DFT results

[PBE+D3(BJ)] trigonal MgCdZnSe3 [P3m1, No. 156], on the lattice of MgCdZnS3: me* = 0.14 m₀
[r2SCAN] hexagonal MnSe [P6_3/mmc, No. 194] (remark: not the ground state; doubtful: it relaxed to a cell whose proportions differ from the given one's by over 8%): computed Eg = 0.1 eV; vs lab value: MnSe (NaCl type, Fm-3m): band gap = 2.5 eV
[PBEsol] monoclinic AgAlSSe [Cc, No. 9]: calculated density = 4.583 g/cm3, nearest-neighbor distance averaged over all atoms = 2.354 Å, a-axis lattice constant = 8.147 Å, lattice constant b = 8.164 Å, lattice parameter c = 6.681 Å, β angle of the conventional unit cell = 126.7 degrees
[HSE06@PBE] monoclinic TaIrO4 [P2_1/c, No. 14], at 10 GPa: computed Eg = 1.7 eV
[MACE-MPA-0 (machine-learned potential)] rhombohedral HfZr2Ti2O10 [R-3m, No. 166]: E_f = -3.3 eV per atom
[HSE06@PBE] orthorhombic BaSrHfSnO6 [Pmmm, No. 47], +1.6% uniaxial strain along [010]: computed minimum vertical band gap = 5.263 eV
[HSE06@PBE] In2GaAlO6 [R3], at 2 GPa: computed Eg = 3.8 eV
[LAK] monoclinic In6P4SbAs [Pm, No. 6] (remark: doubtful: it includes the strain energy of another functional's geometry): E_f = -0.4 eV per atom
[r2SCAN] rhombohedral NiPt [R-3m, No. 166] (remark: doubtful: it includes the strain energy of another functional's geometry): E_f = -0.1 eV per atom; vs lab value: NiPt (P4/mmm): formation enthalpy = -19 kJ/mol (298 K, calorimetry)
[PBE] monoclinic VFeP2S6 [C2, No. 5]: net magnetic moment μ = 0.1 μB per atom
[BLYP] tetragonal ThPb [I4_1/amd, No. 141]: E_f = -0.2 eV per atom
[revPBE] trigonal Pd2In2Bi [P3m1, No. 156], on the lattice of Ni2In2Bi: average DOS within approximately ±0.2 eV of the Fermi level = 0.423 states/eV per atom
[GFN1-xTB (tight binding)] 4H-SiC [P6_3mc, No. 186], -1.5% biaxial strain in the (10-10) plane: me* = 0.54 m₀; vs lab value: unstrained SiC (4H, P63mc): electron mass = 0.36 m_e (conductivity)
[PBE] orthorhombic CoB [Cmcm, No. 63], -1.2% uniaxial strain along [100]: distance from boron to the furthest atom in its first coordination sphere = 2.133 Å, average Poisson strain = 0.390 %
[PBE] monoclinic HgZn3Se4 [Cm, No. 8]: computed Eg = 0.5 eV
[PBE] Al4PSb3 [Amm2]: cell volume per atom = 28 Å³/atom
[r2SCAN] K2TaNbO6 [R3m]: a-axis lattice constant = 5.663 Å, lattice parameter c = 13.90 Å, calculated density = 5.782 g/cm3, nearest-neighbor distance averaged over all atoms = 2.097 Å, minimum first-shell distance around K = 2.777 Å, distance from potassium to the furthest atom in its first coordination sphere = 2.893 Å
[PET-MAD-S 1.6+D3(BJ) (machine-learned potential)] tetragonal BaLiTeF [P4/nmm, No. 129]: K0 = 40 GPa
[PBE] monoclinic CsRbLi4Cl6 [C2/m, No. 12]: harmonic average of the effective mass of holes over crystal directions = 1.249 m₀
[PBEsol] tetragonal SnZnO2 [P4mm, No. 99], at 1.5 GPa: computed Eg = 0.0 eV
[PBE] TiMoRe2 [Fm-3m], -3% biaxial strain in the (110) plane, other dimensions held: nearest-neighbor distance averaged over all atoms = 2.624 Å, minimum first-shell distance around Mo = 2.626 Å, distance from molybdenum to the furthest atom in its first coordination sphere = 2.678 Å
[HSE06] trigonal CdZnSSe [P3m1, No. 156], on the lattice of HgZnSSe: computed minimum vertical band gap = 1.613 eV; vs lab value: Cd0.5Zn0.5S0.5Se0.5 (wurtzite, P63mc): band gap = 2.45 eV (film, 300 K, optical transmission)
[PBE+D3(BJ)-ATM] trigonal MgZnAsF [P3m1, No. 156]: E_f = -1.1 eV per atom
[PBEsol] CaSi2 [I41/amd]: calculated density = 2.660 g/cm3, nearest-neighbor distance averaged over all atoms = 2.548 Å, a-axis lattice constant = 4.223 Å, lattice parameter c = 13.48 Å, shortest Ca nearest-neighbor distance = 3.067 Å; vs lab value: density = 2.58 g/cm³ (α-ThSi2 type, high-pressure high-temperature synthesised form, X-ray diffraction), a = 4.283, c = 13.52 Å
[MACE-MPA-0 (machine-learned potential)] D022 TiAl3 (remark: without LO-TO splitting): maximum zone-center phonon frequency (no LO-TO splitting) = 335 cm-1
[PBE+U] orthorhombic Sc2Cr4O9 [Pbam, No. 55]: cell volume per atom = 12 Å³/atom
[r2SCAN] Co4Ga2O7 [P63/mmc]: maximum local spin moment = 2.600 μB
[PET-MAD-S 1.6+D3(BJ) (machine-learned potential)] tetragonal In2PAs [I-42d, No. 122], +2.4% biaxial strain in the (100) plane, other dimensions held: E(ε) − E(0) = 12.34 meV atom⁻¹, avg. in-plane stress (+ = tension) = 2.953 GPa
[MACE-MPA-0 (machine-learned potential)] orthorhombic Sn2GeSiO8 [Cmm2, No. 35], +3% biaxial strain in the (010) plane: cell volume per atom = 11 Å³/atom
[PBE] orthorhombic Ir3Pt [Cmmm, No. 65], +1.6% uniaxial strain along [100]: computed Eg = 0.0 eV
[PBEsol] HgPb2Sn [Cm], at 6 GPa: distance from lead to the furthest atom in its first coordination sphere = 3.427 Å, change in cell volume = -9.136 %
[WC] monoclinic KScZn2F8 [Cm, No. 8]: computed minimum vertical band gap = 4.977 eV